First-principles data

At the DSH level, ε-InSe (P-6m2) shows a calculated width of the largest electronic gap close to E_F of 1.516 eV and a calculated ε(lowest unoccupied) − ε(highest occupied) of 1.516 eV. Measurements on it find a band gap of 1.31 eV (4 K, near-band-edge photoluminescence peak).

According to r2SCAN, the (0001) Co2NiPt3 surface (P-3m1, no. 164) (19.3 Å thick layer) has a work function φ of 4.88 eV.

According to r2SCAN, a neutral vacancy on the Mo sublattice in Al3Mo2V2 (R-3m, no. 166) (28 atoms per supercell, pure elements as reference) has a formation energy of 2.05 eV.

According to PBEsol, a neutral Ge-on-As antisite defect (next to 3 Ge) in As2BeGeNa2 (P3m1, no. 156) (54 atoms per supercell, pure elements as reference) has a formation energy of 1.13 eV.

According to HSE06, the (110) AgAuCuIn3 surface (C2/m, no. 12) (4.7 Å thick layer) has a calculated energy band gap of 0.00 eV.

According to optB88-vdW, a neutral vacancy on the Zn sublattice (next to 1 Ag, 1 Hf and 12 Zn) in AgHfZn14 (Amm2, no. 38) (32 atoms per supercell, pure elements as reference) (remark: doubtful: it includes the strain energy of another functional's geometry) has a formation energy of 0.92 eV.

According to PBEsol, a neutral Ge-on-I antisite defect (next to 1 Ge and 2 Sr) in a sheet of Ge2I6Sr (27-site supercell) has a cell spin magnetic moment of 3 μB.

At the r2SCAN level, HgS3TeZn3 (Amm2, no. 38) shows a directional harmonic mean hole mass ⟨1/m_h*⟩⁻¹ of 0.275 mₑ.

According to r2SCAN, the (100) surface of SrPd2Ge2 (I4/mmm) (8.7 Å film) has an average nearest-neighbour interatomic distance of 2.622 angstrom, a separation of the film's two opposite outermost atomic planes of 6.853 angstrom and a minimum nearest-neighbour distance of 2.459 angstrom.

According to r2SCAN+rVV10, the (010) GeSi2Ti2V surface (Cmmm, no. 65) (10.7 Å thick layer) has an E_surf of 1.32 J/m².

According to PBEsol, a neutral vacancy on the Se sublattice (site 1 of 4) in a sheet of ordered In0.875Ga0.125Se (32-site supercell) has a calculated width of the largest electronic gap close to E_F of 0.714 eV and a calculated ε(lowest unoccupied) − ε(highest occupied) of 0.714 eV.

According to r2SCAN+rVV10, a neutral vacancy on the Si sublattice in trinickel silicide (I4/mmm, no. 139) (32-atom supercell, Ni-rich conditions) (remark: doubtful: it includes the strain energy of another functional's geometry) has a formation energy of 1.74 eV.

According to r2SCAN, a neutral Ru self-interstitial in As2LaRhRu (I-4m2, no. 119) (25-site supercell) has a largest displacement magnitude among host-lattice atoms of 0.457 angstrom.

According to PBEsol, F6HHgLi2 (C2/m, no. 12) has a density of electronic states g(E) within roughly 0.2 eV on either side of the Fermi level of 0.314 states/eV per atom, a Hill shear modulus of 22.73 GPa, a modulus of elasticity (Hill average) of 59.07 GPa, a ν_VRH of 0.299, an isotropic aggregate V_P of 3.968 km/s and a transverse wave speed c_T in a polycrystalline solid of 2.123 km/s.

At the r2SCAN level, Pb substituting for In in InAl5N5As (P3m1) (1 in 4) shows a density of electronic states g(E) within roughly 0.4 eV on either side of the Fermi level of 0.076 states/eV per atom.

According to rSCAN, Ga6Sr (P4/mmm, no. 123) has a density of electronic states g(E) within roughly 0.4 eV on either side of the Fermi level of 0.275 states/eV per atom.